First-principles data

PBE run on Cu3 O7 V1 W1 in R3m finished: density = 1.28 g/cm^3, energy above the lowest-energy combination of other phases = 52 meV/atom, cohesive energy per atom = 5.34 eV atom⁻¹
r2SCAN+U+V (U and V by linear response) run on F6 Na1 V2 in P42/mnm, element: V finished: maximum local magnetic moment (r2SCAN+U+V) = 2.27 Bohr magnetons
r2SCAN run on Fe1 Pt6 Ru1 in Pm-3m (remark: the magnetic order is undecided) finished: magnetic moment = 0.5 Bohr magnetons per atom
r2SCAN run on Lu6 Ni16 Si7 in Fm-3m finished: magnetic moment = 0.0 Bohr magnetons per atom
r2SCAN run on O6 Pb1 Sb1 Sr2 in P21/c finished: formation energy from the elements = -2.2 eV atom⁻¹
r2SCAN run on Sn1 Y1 Zr1 in Pnma finished: magnetic moment = 0.5 Bohr magnetons per atom
HSE06 run on Ba1 I6 K1 La1 in P-31c finished: calculated band-gap energy = 4.4 eV
r2SCAN run on MnNiSi in Pnma finished: volume = 12 A^3/atom
r2SCAN+U run on O11 U4 in C2/m finished: magnetic moment = 0.0 Bohr magnetons per atom
PBE run on SrSn in Cmcm finished: volume = 35 A^3/atom; vs measured: volume = 34.25 Å³/atom (diffraction)
r2SCAN run on MoAlB MAB phase finished: B0 = 225 GPa; vs measured: bulk modulus = 232.9 GPa (layered orthorhombic MoAlB, ceramic, 300 K, resonant ultrasound spectroscopy)
r2SCAN run on Mo1 N2 Tc2 in R3m finished: density = 9.88 g/cm^3, cohesive energy per atom = 5.85 eV atom⁻¹, electronic density of states at the Fermi level N(EF) = 0.389 per eV per atom
HSEsol run on K2AuSb in Cmcm finished: formation energy from the elements = -0.5 eV atom⁻¹
PBE run on Ga1 Ti2 in P63/mmc finished: magnetic moment = 0.0 Bohr magnetons per atom
r2SCAN+rVV10 run on LiBaCl3 in C2221 finished: magnetic moment = 0.0 Bohr magnetons per atom
r2SCAN run on Ir1 O6 Sc2 in P42/mnm finished: calculated band-gap energy = 0.3 eV